potassium zirconium selenide KZr2Se4 (P2_1/m, #11) / r2SCAN+rVV10 / bulk modulus B 35 GPa
famatinite Cu3SbS4 (I-42m) / r2SCAN+rVV10 / ρ_calc 4.79 g/cm3 / atomization energy per atom 3.73 eV/atom / density of states at the Fermi energy 0.128 per eV per atom [experiment: density 4.635 g/cm³ (famatinite, 300 K)]
Zn4PSeSCl (Pc), (110) surface / r2SCAN / surface energy γ 0.36 J/m2
manganese niobium nitride MnNb35N18 (Cm, #8) / r2SCAN / E_form -1.03 eV/atom
Li2Ba2SrCaSi2N6 (Cc, #9) / r2SCAN / cell volume per atom 15.6 Å³/atom
nickel titanium oxide NiTi7O16 (P-1, #2) / r2SCAN / net magnetic moment μ 0.00 Bohr magnetons per atom
TiWFe2Os2Al2 (I-42d, #122), (110) face, spin polarisation off / r2SCAN / work function 4.77 eV
NiAs2 (Pbca), (001) surface, no spin / r2SCAN / work function 5.00 eV
Sn3GeMo4O16 (Pm, #6) / r2SCAN / ρ_calc 4.21 g/cm3 / energy above the convex hull of competing phases 126 meV per atom / atomization energy per atom 5.26 eV/atom
PdSiO3 (R-3, #148) / r2SCAN / bulk modulus B 89 GPa
CsMg5H11 (P-421m) / r2SCAN+rVV10 / net magnetic moment μ 0.00 Bohr magnetons per atom
aluminum plutonium nitride Al2PuN3 (Cmc2_1, #36) / r2SCAN / cell volume per atom 12.8 Å³/atom
Cr7C5 (C2/m) / r2SCAN (remark: the magnetic order is undecided) / maximum local magnetic moment 2.29 μ_B / absolute DOS spin polarization at E_F 13 %
Hf7Ge8 (P21) / PBEsol / net magnetic moment μ 0.00 Bohr magnetons per atom
strontium gallium tantalate (I4/m, #87), (121) face / r2SCAN / surface energy γ 1.42 J/m2
molybdenum sulfoselenide (P-3m1, #164) / rev-vdW-DF2 / computed electronic band gap 0.66 eV [experiment: MoSeS (Janus 1H monolayer, P3m1): optical gap 1.75 eV (monolayer, 77 K, photoluminescence)]